DFT results

rVV10 run on Mo3VSe8 [Pmm2], S atom occupying a Se lattice site (site 2 of 4), dopant: S, 6.25% finished: density of states within about 0.4 eV of the Fermi level = 0.383 states/eV per atom
rev-vdW-DF2 run on ordered GaSe0.5S0.5 [R3m], 2D slab, 4-layer slab finished: hole mass (harmonic mean over directions) = 3.585 m_e
DFT (r2SCAN) run on D03 Fe3Ga, Au atom occupying a Fe lattice site (next to 4 Fe and 4 Ga), 1-in-24 replacement finished: density of states within about 0.4 eV of the Fermi level = 0.667 states/eV per atom, spin polarisation near the Fermi level = -50.34 %, net spin moment of the cell = 58.77 μB, largest spin moment on one atom = 2.833 μB
hybrid DFT (HSE06) run on Hf3Ir2RhAl3 [P-62m] finished: calculated band gap = 0.0 eV
DFT (r2SCAN) run on BeZn3SeTe3 [Cm], (010) surface plane, film thickness 6.2 Å finished: calculated smallest direct gap = 2.478 eV
DFT (PBEsol) run on Sr3Zn3CdIn2Ga6 [C2] finished: density of states within about 0.4 eV of the Fermi level = 0.326 states/eV per atom
DFT (PBEsol) run on FePdNi2N [P4/mmm], Al atom occupying a Fe lattice site, 1-in-6 replacement finished: substitution energy = -1.4 eV
r2SCAN+D3(BJ)-ATM+SOC run on Sc4TiSb5 [I4/mmm] finished: density of states within about 0.2 eV of the Fermi level = 0.380 states/eV per atom
hybrid DFT (HSE06) run on hcp Co [P6_3/mmc] finished: density of states within about 0.4 eV of the Fermi level = 0.538 states/eV per atom, spin polarisation near the Fermi level = -64.51 %, largest spin moment on one atom = 1.974 μB [experiment: ordered moment 1.71 μB (powder, for Co)]
MACE-MPA-0 (machine-learned potential) run on TiSiC2 [P-4m2] (remark: without LO-TO splitting) finished: highest zone-center phonon frequency = 634 cm⁻¹
hybrid DFT (HSE06) run on Ti3RhZn2 [P4mm], (110) surface, 8.8 Å film (remark: doubtful: it includes the strain energy of another functional's geometry) finished: surface energy = 2.0 J/m²
hybrid DFT (HSE06) run on Cu2CdGeSTe3 [Cm] finished: lattice constant a = 8.499 Å, lattice constant b = 8.571 Å, lattice constant c = 7.139 Å, density = 5.693 g/cm³, mean distance to the nearest neighbour = 2.452 Å, mean distance from S to its 4 nearest neighbours = 2.382 Å
r2SCAN+SOC run on SrZn2F6 [C2/m], (010) surface plane, film thickness 4.0 Å finished: surface energy = 0.5 J/m²
MACE-MPA-0 (machine-learned potential) run on NaBeZn3P3 [Cm] finished: energy of mixing from NaBe4P3 and NaZn4P3 in the R-3m structure = 36.42 meV/atom
DFT (PBEsol) run on CsRbBi2S4 [C2], (100) surface plane, film thickness 19.6 Å finished: surface energy = 0.2 J/m²
optB88-vdW run on LaVO4 [P21/c], As substituting for V, 1 in 4 finished: calculated widest gap near the Fermi level = 3.722 eV, calculated gap between filled and empty levels = 3.722 eV [experiment: undoped LaVO4 (monoclinic monazite, P21/c): band gap 3.5 eV (powder)]